Computed values

CuVO3 (R3c)
functional: r²SCAN+U
volumetric mass density: 5.53 g/cm3
signed distance to the hull of all other phases (positive above): 70 meV/atom
DOS at the Fermi level: 0.14 per eV per atom

Rh12InSb10Se13 (P3)
functional: r²SCAN+rVV10
volumetric mass density: 8.41 g/cm3
signed distance to the hull of all other phases (positive above): 23 meV/atom

Bi2Ge2S5 (P-3m1)
functional: vdW-DF3-opt2
enthalpy of formation: -0.35 eV/atom

MnCo2Ge(110) surface (Fm-3m), slab: large
functional: r²SCAN
E_ads of N2 (r2SCAN): -0.77 eV

ZnMg4Se5 (R3m), neutral Zn vacancy (V_Zn), Zn-rich regime
functional: r²SCAN+rVV10
ΔEf: 4.04 eV

ZrIn7Lu27N35 (R3)
functional: r²SCAN
enthalpy of formation: -1.64 eV/atom

TaS2I2 (C2/m), interstitial H
functional: r²SCAN+rVV10, against HSE06's band edges
donor level below the CBM: 2.18 eV
acceptor level above the VBM: 0.98 eV
depth of the defect's deepest level from the nearer band edge: 0.98 eV
ΔE_form(H_i, q = +1) at the VBM: 1.41 eV

calcium iridate (P2_1/m)
functional: r²SCAN
mean atomic volume: 11.4 Å3/atom
expt.: CaIrO3 (Cmcm): volume 11.31 Å³/atom (293 K, diffraction)

Al4CdHgTe8 (C2)
functional: r²SCAN+rVV10
enthalpy of formation: -0.49 eV/atom

Pb4PtIr3O14 (R-3m)
functional: r²SCAN
mean atomic volume: 12.4 Å3/atom

GaTlO2(011) surface (Ima2)
functional: r²SCAN
surface energy γ: 0.72 J/m^2

AlMgGdO4 (Pmc2_1)
functional: r²SCAN
remark: the magnetic order is undecided
highest magnetic moment on any atom: 6.87 Bohr magnetons
saturation magnetization: 0.00 T
energy of the lowest non-ferromagnetic order relative to the ferromagnetic state: 0.0 meV per magnetic atom

corundum-type Ta2Mg4O9
functional: r²SCAN
r2SCAN-calculated ε_inf: 3.59

Zr2TeS3 (P-3m1)
functional: HSE06
theoretical band gap: 0.59 eV

Cu4SiS4 (Pnma)
functional: r²SCAN
enthalpy of formation: -0.41 eV/atom

Sn8PtSr7O24 (P4/mmm)
functional: r²SCANh
volumetric mass density: 6.88 g/cm3

AlRu12Zr3C4 (Cmmm)
functional: r²SCAN
volumetric mass density: 9.74 g/cm3
signed distance to the hull of all other phases (positive above): 69 meV/atom
E_coh per atom: 6.64 eV/atom
DOS at the Fermi level: 0.28 per eV per atom

AgSiBO4 (R3c)
functional: HSE06
theoretical band gap: 2.66 eV

V6RuUCu4O24 (P2_1/c)
functional: r²SCAN+U+rVV10
volumetric mass density: 5.52 g/cm3
signed distance to the hull of all other phases (positive above): 59 meV/atom

Fe2P-type FeMnP
functional: r²SCAN
bulk modulus B: 189 GPa

NiMn4Sb2 (I4/mcm)
functional: r²SCAN
modulus of rigidity: 36 GPa
elastic modulus (E): 93 GPa

Bi3In4Te (P4mm)
functional: r²SCAN+rVV10
bulk modulus B: 32 GPa

VWCoNiB2 (Pmn21), (112) surface, no spin
functional: r²SCAN
surface energy γ: 3.35 J/m^2

iridium trioxide (Im-3)
functional: r²SCAN
volumetric mass density: 6.10 g/cm3
E_coh per atom: 4.44 eV/atom
DOS at the Fermi level: 0.505 per eV per atom